Simulation summary

According to HSE06, Rb3Co2H9 (R3m) has a calculated band gap of 3.96 eV. According to rev-vdW-DF2, KCu2S2 (Pnnm) has a calculated band gap of 0.00 eV. At the DD-RSH-CAM with spin-orbit coupling level, Cd2GeSiAs4 (I-4) shows a calculated band gap of 1.04 eV. At the r2SCAN level, ZrTiGeO6 (P312) shows a calculated band gap of 3.07 eV. According to r2SCAN, TlBiTi2O6 (I4mm) has a calculated band gap of 1.56 eV. At the r²SCAN+rVV10 level, RbNaSnF6 (Pbcn) shows a calculated band gap of 6.31 eV. At the HSE06 level, ZnGeTe2 (P3m1) shows a calculated band gap of 1.54 eV. According to HSE06, MgZnO2 (R-3m) has a calculated band gap of 4.11 eV. Experimentally, Mg0.5Zn0.5O (alloy) has a band gap of 4.5 eV (film, metastable solid solution). According to PBE0, wurtzite LiF (P63mc) has a calculated band gap of 10.72 eV. Measurements on LiF (Fm-3m) find a band gap of 13.7 eV (single crystal, optical absorption). According to PBE, TaB2Se4 (P3m1) has a calculated band gap of 0.00 eV. According to r2SCAN, YPaO4 (I41/amd) has a calculated band gap of 3.22 eV. At the PBEsol level, Ba2Nb2O7 (Ima2) shows a calculated band gap of 2.67 eV. According to HSE06, Sr3PbS4 (I4/mmm) has a calculated band gap of 2.21 eV. According to r2SCAN, MgIrZn2 (Fm-3m) has a calculated band gap of 0.00 eV. At the DD-r²SCANH with spin-orbit coupling level, La2Te2S (Cmc2_1) shows a calculated band gap of 1.97 eV. According to GW (G0W0@r²SCAN), silver aluminium sulfide (AgAlS2) (P3m1) (start: r²SCAN) has a calculated band gap of 3.08 eV. Measurements on AgAlS2 (I-42d) find a band gap of 3.13 eV (single crystal, room-temperature gap).